At the PBEsol level, AlRu2Si(1 1 0) surface (P4/mmm) (6.2 Å film) (remark: doubtful) shows a DOS within ~0.2 eV of E_F of 0.725 states/eV per atom.
At the r²SCAN level, Ga4CoCa(0 0 1) surface (Pmma) (20.3 Å film) shows a DOS within ~0.2 eV of E_F of 0.418 states/eV per atom.
At the HSE06 level, delafossite PdRhO2 shows a theoretical energy band gap of 0.00 eV. When PdRhO2 (R-3m) is measured, the band gap is 0 eV (metallic, no gap).
At the r²SCAN level, a (10-11)-oriented film of Cr6Ta7 (about 8 Å thick, with W for the outermost Cr) shows a DOS within ~0.2 eV of E_F of 1.024 states/eV per atom.
At the PBEsol level, Ni2FeO4 (Fd-3m) (remark: doubtful) shows a DOS within ~0.4 eV of E_F of 0.761 states/eV per atom, a maximum atom-resolved spin moment of 0.001 μ_B and a degree of spin polarisation around E_F of 12.77 %.
At the r2SCAN+D3(BJ) level, Nb3Se2 (I4/mmm) shows a cell volume per atom of 19.3 Å³ per atom.
At the r²SCAN level, a neutral titanium monovacancy (V_Ti) (7-fold site) in NiTi4Zr3Si8 (Pm) (32-atom cell, from the pure elements) shows an E_form of 3.44 eV.
At the PET-MAD-S 1.6 (machine-learned potential) level, Ga5InMg6(0 1 0) surface (C2/m) (12.9 Å film) (remark: doubtful) shows a specific surface energy of 0.71 J/m2.